First-principles data

IrAl7 (C2/m, no. 12), pressurized to 3 GPa
functional: DFT-PBEsol
lattice constant a: 9.573 Å
lattice constant b: 5.515 Å
lattice constant c: 4.748 Å
density: 5.355 g/cm³
mean distance to the nearest neighbour: 2.698 Å
mean distance from the Ir site to its 12 nearest neighbours: 2.738 Å

Ru2RhCo (Pmm2, no. 25), (001) plane strained biaxially by +2%
functional: DFT-PBEsol
lattice constant a: 2.719 Å
lattice constant b: 4.247 Å
lattice constant c: 4.509 Å
density: 11.61 g/cm³
mean distance to the nearest neighbour: 2.593 Å
shortest distance from Co to its first shell of neighbours: 2.587 Å

ordered Mg0.4Zn0.6O (R3m, no. 160), pressurized to 6 GPa
functional: DFT-PBE
lattice constant a: 3.224 Å
lattice constant c: 39.23 Å
density: 4.581 g/cm³
mean distance to the nearest neighbour: 1.964 Å
shortest distance from Mg to its first shell of neighbours: 1.956 Å
longest distance from Mg to its first shell of neighbours: 1.961 Å

ordered Ge0.25Sn0.75O (Pmm2, no. 25), pressurized to 4.5 GPa
functional: PBE+D3(BJ)
lattice constant a: 3.821 Å
lattice constant b: 7.247 Å
lattice constant c: 4.385 Å
density: 6.738 g/cm³
mean distance to the nearest neighbour: 2.123 Å
mean distance from the Ge site to its 4 nearest neighbours: 2.063 Å

Cu2PbGeSe4 (I-4, no. 82), (001) plane strained biaxially by -1.5%
functional: DFT-PBE
lattice constant a: 5.806 Å
lattice constant c: 12.30 Å
density: 5.788 g/cm³
mean distance to the nearest neighbour: 2.521 Å
shortest distance from Cu to its first shell of neighbours: 2.461 Å
longest distance from Cu to its first shell of neighbours: 2.484 Å

ordered Ba0.5Ca0.5TiO3 (P4/mmm, no. 123)
functional: DFT-r2SCAN
lattice constant a: 5.564 Å
lattice constant c: 3.919 Å
density: 5.052 g/cm³
mean distance to the nearest neighbour: 2.123 Å

TiVO4 (Cmmm, no. 65)
functional: DFT-PBEsol
lattice constant a: 6.440 Å
lattice constant b: 6.501 Å
lattice constant c: 2.875 Å
density: 4.492 g/cm³
mean distance to the nearest neighbour: 1.919 Å
shortest distance from O to its first shell of neighbours: 1.909 Å

Ti2CN (P3m1, no. 156), -2.4% uniaxial strain parallel to [0001]
functional: DFT-PBE
lattice constant a: 3.053 Å
lattice constant c: 14.53 Å
density: 5.174 g/cm³
mean distance to the nearest neighbour: 2.125 Å
shortest distance from Ti to its first shell of neighbours: 2.111 Å
longest distance from Ti to its first shell of neighbours: 2.165 Å

VReSe4 (P-3m1, no. 164), pressurized to 0.5 GPa
functional: rev-vdW-DF2
lattice constant a: 3.305 Å
lattice constant c: 24.92 Å
density: 7.792 g/cm³
mean distance to the nearest neighbour: 2.506 Å
mean distance from the Se site to its 3 nearest neighbours: 2.509 Å

Li2La2Ti3O10 (I4/mmm), +1.5% biaxial strain in the (110) plane
functional: DFT-PBEsol
lattice constant a: 3.848 Å
lattice constant c: 26.64 Å
density: 5.014 g/cm³
mean distance to the nearest neighbour: 1.985 Å
shortest distance from La to its first shell of neighbours: 2.519 Å
longest distance from La to its first shell of neighbours: 2.882 Å
observed: unstrained Li2La2Ti3O10 (I4/mmm): a = 3.83, c = 26.56 Å (powder X-ray diffraction)

C54 titanium disilicide, +1.2% uniaxial strain parallel to [100]
functional: DFT (LDA)
lattice constant a: 4.792 Å
lattice constant b: 8.128 Å
lattice constant c: 8.425 Å
density: 4.212 g/cm³
mean distance to the nearest neighbour: 2.512 Å
shortest distance from Si to its first shell of neighbours: 2.507 Å
observed: TiSi2 (Fddd): a = 4.8, b = 8.268, c = 8.552 Å (diffraction, on the paper's own axes); unstrained TiSi2 (Fddd): density 4.1 g/cm³

SnPbSeTe (P4/mmm, no. 123)
functional: DFT-PBEsol
lattice constant a: 4.383 Å
lattice constant c: 6.232 Å
density: 7.385 g/cm³
mean distance to the nearest neighbour: 3.100 Å
shortest distance from Pb to its first shell of neighbours: 3.100 Å
longest distance from Pb to its first shell of neighbours: 3.116 Å